V5O9 (P-1): theory against experiment

Band gap: calculated: r2SCANh 1.22 eV; DFT-r2SCAN 0.31 eV | expt.: 0.2 eV
Volume: calculated: DFT-r2SCAN 10.7 Å³/atom; r2SCANh 11.07 Å³/atom | expt.: 9.99 Å³/atom (diffraction)
Formation energy: calculated: r2SCANh -2.672 eV/atom; DFT-r2SCAN -2.569 eV/atom | expt.: -3393 kJ/mol, or -2.512 eV/atom (formation enthalpy, powder, 298.15 K, combustion calorimetry); -3380.4 kJ/mol, or -2.5025 eV/atom (formation enthalpy, 298 K)